DFT results

PET-MAD-S 1.6 (machine-learned potential) predicts that TaNbAsSb (Cm) has a bulk modulus of 145 GPa. DFT-PBEsol gives Ti6Ga2N (Fm-3m) (remark: doubtful: the cell is unstable against strain in DFT) an elastic constant C11 of 139.9 GPa, an elastic constant C12 of 153.8 GPa and an elastic constant C44 of 83.11 GPa. SCAN gives YSc2Pd3 (P4/mmm) (at 5 GPa) a density of states within about 0.2 eV of the Fermi level of 0.567 states/eV per atom. DD-r2SCANH gives C₂H₆Br₂SSe (No. 14) (0.5 GPa) a theoretical smallest direct gap of 4.179 eV. DFT-PBEsol predicts that Mg1 N1 O1 Sc1 (No. 57) (3 GPa) (remark: doubtful) has a hole mass (harmonic mean over directions) of 0.481 m_e. DFT-PBEsol predicts that Sc4N2Te3 (Pnma) (-3% uniaxial strain along [100]) has a volume of 21.6 Å³ per atom. DFT-PBEsol predicts that orthorhombic barium silicide (No. 62) ((010) in-plane biaxial strain of +0.75%) has a volume of 28.3 Å³ per atom. In the lab, unstrained BaSi2 (Pnma) shows a volume of 29.03 Å³/atom (diffraction). DFT-PBEsol gives Ba1 O6 Pb1 V2 (No. 123) a net moment of 0.07 μB per atom. DFT (r2SCAN) gives Cd2 Mg2 Te5 Zn1 (No. 160) a volume of 26.6 Å³ per atom. DFT-PBEsol predicts that As1 Cu1 O1 Pd1 (No. 129) has an energy of formation of -0.32 eV per atom. hybrid DFT (HSE06) gives C1 Si2 Sn1 (No. 25) (3 GPa) (remark: doubtful: the average over energy may be far from the value at the Fermi level itself, and can even change the other way) a density of states within about 0.2 eV of the Fermi level of 0.304 states/eV per atom. DFT (r2SCAN) predicts that Cd1 Li2 S2 Se2 Si1 (No. 9) has a hole mass (harmonic mean over directions) of 0.909 m_e, a median energy of the optical transitions of 6.724 eV and an energy relative to the Fmm2 order of -1.418 meV/atom. DFT (r2SCAN) gives Ru1 Ti3 (No. 225) a density of states within about 0.2 eV of the Fermi level of 0.690 states/eV per atom, a mean Fermi velocity of 4.211 10⁵ m/s, a spin polarisation near the Fermi level of 2.98 % and an energy relative to the Immm structure of 71.74 meV/atom. hybrid DFT (HSE06) predicts that As1 Au1 Cs5 P1 (No. 166) (R3̄m ordering, 0% unlike pairs) has an energy of formation of -0.37 eV per atom. TPSS gives LaYAl2O6 (Pmma) (Pmma order with 67% unlike pairs) (remark: doubtful) a hole mass (harmonic mean over directions) of 1.417 m_e. DFT (r2SCAN) gives CrAlF6 (P4/mmm) (spins parallel) a largest spin moment on one atom of 2.350 μB. HSE06+D3 gives carbon dioxide (No. 60) (remark: doubtful) a hole mass (harmonic mean over directions) of 3.468 m_e. RPA@r2SCAN gives Ni1 Pt2 Ti3 (No. 160) an energy of formation of -0.32 eV per atom. rev-vdW-DF2 predicts that Pt3 S4 Se4 Sn1 (No. 156) (0.5 GPa) has a theoretical band gap of 0.00 eV. hybrid DFT (HSE06) predicts that plutonium antimonide (No. 225) ((001) in-plane biaxial strain of +2.25%) has a net moment of 2.49 μB per atom. Experiment gives unstrained PuSb (Fm-3m) a saturation moment per atom of 0.34 μB (single crystal, 5 K, SQUID magnetization). DFT (r2SCAN) gives Ag2 Mg1 Sn1 (No. 123) a density of states within about 0.2 eV of the Fermi level of 0.302 states/eV per atom. DFT (r2SCAN) gives C1 Cu1 Mn1 Sc2 (No. 123) (remark: not the ground state; doubtful) a volume of 15.7 Å³ per atom. DFT (r2SCAN) predicts that Au2 Ta1 (No. 65) (constrained to the TaRh₂ lattice) has a density of states within about 0.2 eV of the Fermi level of 0.783 states/eV per atom. r2SCAN+rVV10 predicts that antimonyl bromide (No. 129) ((001) in-plane biaxial strain of +1.5%) has a theoretical smallest direct gap of 2.060 eV. MACE-MPA-0 (machine-learned potential) predicts that MgCdMn2Te4 (R3m) (remark: not the ground state) has a lowest optical phonon at the zone centre (negative if imaginary) of 23.79 cm⁻¹. DFT (r2SCAN) gives Co1 Mn1 (No. 123) (constrained to the IrMn lattice) (remark: doubtful) a shear modulus (Hill average) of 43.38 GPa, a Young's modulus (Hill average) of 106.9 GPa, a Poisson's ratio (Hill average) of 0.232, a longitudinal speed of sound in a polycrystal of 4.242 km/s, a transverse speed of sound in a polycrystal of 2.505 km/s and an elastic Debye temperature of 345.5 K. r2SCAN+D3(BJ) gives C16H11BrO (P21/c) (at 0.5 GPa) a hole mass (harmonic mean over directions) of 3.972 m_e. r2SCAN-L gives Au1 Ni2 Zn1 (No. 139) ((001) in-plane biaxial strain of -2.25%) a mean Fermi velocity of 3.158 10⁵ m/s, an energy relative to the unstrained cell of 3.626 meV/atom and a mean in-plane stress, positive in tension of -2.565 GPa. DFT-PBEsol gives Cd1 Cl2 S1 Sr1 (No. 10) (remark: doubtful: it includes the strain energy of another functional's geometry) an energy of formation of -1.61 eV per atom. BEEF-vdW gives Co4 Fe1 Mn2 Ni5 (No. 25) a density of states within about 0.4 eV of the Fermi level of 1.165 states/eV per atom, a spin polarisation near the Fermi level of -3.39 % and a largest spin moment on one atom of 2.897 μB. hybrid DFT (HSE06) gives B2 Co4 Nb1 (No. 65) (without spin polarization) a theoretical band gap of 0.00 eV. DFT (r2SCAN) gives Lu2CCl2 (R-3m) a hole mass (harmonic mean over directions) of 0.981 m_e.